When LiBiSCl2 (space group Cmcm, No. 63) is calculated with SevenNet-l3i5+D3(BJ) (machine-learned potential) (remark: without LO-TO splitting), the highest Γ-point phonon frequency is 442 cm^-1.
When Sn2GeSiO8 (space group P2/m, No. 10) is calculated with MACE-MPA-0 (machine-learned potential) (remark: without LO-TO splitting), the highest Γ-point phonon frequency is 797 cm^-1.
We ran r²SCAN on rock-salt TiN (space group Fm-3m, No. 225) (remark: without LO-TO splitting) and found that its highest Γ-point phonon frequency is 520 cm^-1.
We ran PBE on Cd2AsI (space group P3m1, No. 156) (remark: without LO-TO splitting) and found that its highest Γ-point phonon frequency is 201 cm^-1.
We ran PET-OMat-S (machine-learned potential) on ordered Sc0.5In0.5N (space group R-3m, No. 166) (+2% (11-20) biaxial strain) (remark: without LO-TO splitting) and found that its highest Γ-point phonon frequency is 535 cm^-1.
When ordered Cd0.5Zn0.5Te (space group P3m1, No. 156) (+3% (0001) biaxial strain) is calculated with bond-order (force field) (remark: without LO-TO splitting), the highest Γ-point phonon frequency is 218 cm^-1.
We ran PBEsol on ordered Si0.5Ge0.5 (space group P3m1, No. 156) (+1% (0001) biaxial strain) (remark: without LO-TO splitting) and found that its highest Γ-point phonon frequency is 472 cm^-1. When Si0.5Ge0.5 (diamond-type random alloy, Fd-3m) is measured, the highest zone-centre phonon is 490 cm⁻¹ (film, 300 K, Raman scattering).
We ran PBEsol on ordered Mg0.875Zn0.125S (space group Cmmm, No. 65) (remark: without LO-TO splitting) and found that its highest Γ-point phonon frequency is 356 cm^-1.
We ran GFN1-xTB (tight binding) on SnSi5Ge6 (space group C2) (+2% biaxial strain in the (010) plane, other dimensions held) (remark: without LO-TO splitting) and found that its highest Γ-point phonon frequency is 316 cm^-1.
When Hg2SeTe (space group P-4m2) (+5.4% shear strain between [110] and [001]) is calculated with Stillinger-Weber (force field) (remark: without LO-TO splitting), the highest Γ-point phonon frequency is 205 cm^-1.
We ran PET-OMat-S (machine-learned potential) on GeVCSn (space group P3m1, No. 156) (remark: without LO-TO splitting) and found that its highest Γ-point phonon frequency is 586 cm^-1.
We ran PBEsol on MnRu3 (space group P4/mmm, No. 123) (remark: doubtful; without LO-TO splitting) and found that its highest Γ-point phonon frequency is 261 cm^-1.
We ran PET-OMat-S (machine-learned potential) on C16 Zr2Rh (remark: without LO-TO splitting) and found that its highest Γ-point phonon frequency is 206 cm^-1.
We ran PBEsol on ordered Sn0.25Si0.75O2 (space group Cmmm, No. 65) (+1.2% axial strain in the [100] direction) (remark: without LO-TO splitting) and found that its highest Γ-point phonon frequency is 891 cm^-1.
We ran MACE-MPA-0+D3(BJ) (machine-learned potential) on 1T-SnSe2 (space group P-3m1) (+1% uniaxial strain along [1-100]) (remark: without LO-TO splitting) and found that its highest Γ-point phonon frequency is 211 cm^-1.
When AlBNSb (space group P-6m2, No. 187) is calculated with PET-OMAD-S+D3(BJ) (machine-learned potential) (remark: without LO-TO splitting), the highest Γ-point phonon frequency is 917 cm^-1.
When GeGa2Te4 (space group I-4m2, No. 119) is calculated with MACE-MPA-0 (machine-learned potential) (remark: without LO-TO splitting), the highest Γ-point phonon frequency is 154 cm^-1.
When K4ZnBiAs (space group R3m, No. 160) is calculated with PET-OMAD-S (machine-learned potential) (remark: without LO-TO splitting), the highest Γ-point phonon frequency is 301 cm^-1.
We ran PBEsol on Al3AsSb2 (space group I-4m2, No. 119) (remark: without LO-TO splitting) and found that its highest Γ-point phonon frequency is 349 cm^-1.
We ran PBE+D3(BJ) on wurtzite InAs (space group P63mc, No. 186) (remark: without LO-TO splitting) and found that its highest Γ-point phonon frequency is 213 cm^-1. In experiments on InAs (P63mc), the highest zone-centre phonon is 217.2 cm⁻¹ (nanostructure, 78 K, Raman scattering).
We ran PET-MAD-S 1.6 (machine-learned potential) on Rb2YTe2F (space group Cmmm) (remark: without LO-TO splitting) and found that its highest Γ-point phonon frequency is 192 cm^-1.
We ran MACE-MPA-0 (machine-learned potential) on Mo6NiSe8 (space group R-3, No. 148) (remark: without LO-TO splitting) and found that its highest Γ-point phonon frequency is 279 cm^-1.
We ran LDA on AuSiAs (space group F-43m, No. 216) (keeping the NiSiAs lattice) (remark: without LO-TO splitting) and found that its highest Γ-point phonon frequency is 326 cm^-1.
When KYSn2O6 (space group Amm2, No. 38) is calculated with MACE-MPA-0+D3(BJ) (machine-learned potential) (remark: without LO-TO splitting), the highest Γ-point phonon frequency is 755 cm^-1.